First-principles data

When a 2D sheet of vanadium ditelluride (lattice parameters set to MoTe2 values) is calculated with MACE-MPA-0 (machine-learned potential), the frequency of the lowest Γ-point optical mode (negative values denote imaginary frequencies) is 79.86 cm^-1. We ran PBEsol on ordered Cd0.5Zn0.5S in P63mc (+2% equibiaxial strain in (10-10), other strain components zero) and found that its electron effective mass m* is 0.13 m_0. We ran PBEsol on Li2PNO2 in Cmc21 (ε_biax = +1% in the (010) plane) and found that its longest center-to-vertex distance in the P coordination polyhedron is 1.642 Å and its relative change in the (010) interplanar spacing is -0.537 %. We ran PBE on ordered Mg0.25Cd0.5Zn0.25Se in Pmmm (under 3 GPa) (remark: doubtful) and found that its electronic density of states near the Fermi level (within about 0.2 eV) is 0.104 states/eV per atom. We ran rVV10 on titanium monocarbide in P3m1 and found that its mean atomic volume is 11 Å^3/atom. In experiments on TiC (Fm-3m), the volume is 10.13 Å³/atom (diffraction). We ran PBE on lanthanum scandate in P3m1 (lattice parameters set to LaYO3 values) and found that its theoretical band-gap energy is 3.3 eV. Experimentally, unstrained LaScO3 (Pnma) has a band gap of 6.0 eV (onset of optical conductivity). We ran PBE on a 2D sheet of HfSnS4 (lattice parameters set to TiSnS4 values) and found that its mean NN distance is 2.542 Å, its distance between the outermost atomic planes is 3.010 Å and its average Hf-site bond length (6 nearest neighbors) is 2.553 Å. We ran HSE03 on low cristobalite (silicon dioxide) (ε_biax = -0.75% in the (001) plane) and found that its theoretical minimum vertical band gap is 7.143 eV. When unstrained SiO2 (P42/mnm) is measured, the optical gap is 8.75 eV (single crystal, 290 K, optical absorption threshold). We ran PET-OMat-S (machine-learned potential) on Sr2Zn5Cd5 in P-6m2 and found that its frequency of the lowest Γ-point optical mode (negative values denote imaginary frequencies) is 15.65 cm^-1. We ran GLLB-SC on Zn3SSeTe in P3m1 and found that its theoretical minimum vertical band gap is 0.841 eV. When YIn3O6 in R3 is calculated with SevenNet-0 (machine-learned potential), the formation energy is -2.1 eV per atom. We ran PET-OMat-S (machine-learned potential) on K3Au3Bi2 in P-6m2 (remark: without LO-TO splitting) and found that its top zone-centre optical mode is 199 cm^-1. When GeSi3C3Sn in Pmm2 (-3% [100] uniaxial strain) is calculated with PBE+D3(BJ), the electronic density of states near the Fermi level (within about 0.2 eV) is 0.160 states/eV per atom. When tetragonal BTO in P4mm (ε_biax = +3% in the (100) plane) is calculated with PBEsol, the E_strained − E_unstrained is 14.43 meV per atom and the half-trace of the in-plane stress tensor (compression negative) is 5.644 GPa. We ran MACE-MPA-0+D3(BJ) (machine-learned potential) on ordered Mg0.25Cd0.5Zn0.25Te in Cm and found that its incompressibility is 42 GPa. When Lu2ScInN4 in I-4m2 is calculated with PBEsol, the formation energy is -1.4 eV per atom. When Ba2ZrSnO6 in P4/mmm (ε_biax = -0.5% in the (001) plane) is calculated with PBEsol, the E_strained − E_unstrained is 0.868 meV per atom and the half-trace of the in-plane stress tensor (compression negative) is -1.713 GPa. When a 2D sheet of ZrSnTe4 (isotropic in-plane strain of +1.6%) is calculated with PET-OMat-S (machine-learned potential), the E_strained − E_unstrained is 3.368 meV per atom and the average in-plane stress (tensile positive) is 0.669 N/m. We ran r2SCAN+rVV10 on NbW3Se8 in P-6m2 (ε_biax = +3% in the (0001) plane) and found that its electronic density of states near the Fermi level (within about 0.4 eV) is 0.217 states/eV per atom, its E_strained − E_unstrained is 25.71 meV per atom and its half-trace of the in-plane stress tensor (compression negative) is 6.230 GPa. When SbAlNAs in P3m1 is calculated with SCAN (remark: doubtful), the electronic density of states near the Fermi level (within about 0.2 eV) is 0.118 states/eV per atom. When ordered In0.5GaAl0.5O3 in R3 is calculated with PBEsol, the theoretical minimum vertical band gap is 2.704 eV. When tin carbide in P63mc is calculated with HSE06@PBE, the theoretical band-gap energy is 1.6 eV. When CdZn2Te3 in P3m1 (+2% [1-100] uniaxial strain) is calculated with PBE, the electron effective mass m* is 0.07 m_0. We ran LDA on Sn5Ga3 in R-3m and found that its formation energy is 0.2 eV per atom. We ran PBEsol on SrPbNb2O6 in P4/mmm and found that its mean atomic volume is 13 Å^3/atom. We ran PET-MAD-S 1.6 (machine-learned potential) on ScHfN2F in P-6m2 and found that its mean atomic volume is 13 Å^3/atom. When zirconium orthosilicate in Cmmm is calculated with PBE, the crystallographic density Dx is 4.810 g/cm^3, the mean NN distance is 1.867 Å, the a is 6.414 Å, the length of lattice vector b is 6.613 Å, the c lattice constant is 2.984 Å and the average Si-site bond length (6 nearest neighbors) is 1.859 Å. As measured, ZrSiO4 (zircon, I41/amd) has a density of 4670 kg/m³. We ran PBE on β-tin(IV) nitride in P63/m (-2% [0001] uniaxial strain) and found that its mean atomic volume is 17 Å^3/atom. We ran r²SCAN on ordered Al0.25In0.75As0.25Sb0.75 in R3m and found that its elastic constant C33 is 95.17 GPa, its elastic constant C44 is 22.69 GPa, its ν_VRH is 0.277, its Vickers hardness (empirical model) is 3.930 GPa, its isotropic aggregate VP is 3.995 km/s and its transverse sound velocity vt of the polycrystalline aggregate is 2.219 km/s. When Y2Fe3Co4C3 in P6/mmm is calculated with PBE, the magnetization M is 0.5 μ_B/atom. We ran optB88-vdW on ordered Al0.5Ga0.5P in P-3m1 and found that its electronic density of states near the Fermi level (within about 0.2 eV) is 0.313 states/eV per atom. We ran PBEsol on RhCo7 in Fmmm and found that its mean atomic volume is 11 Å^3/atom.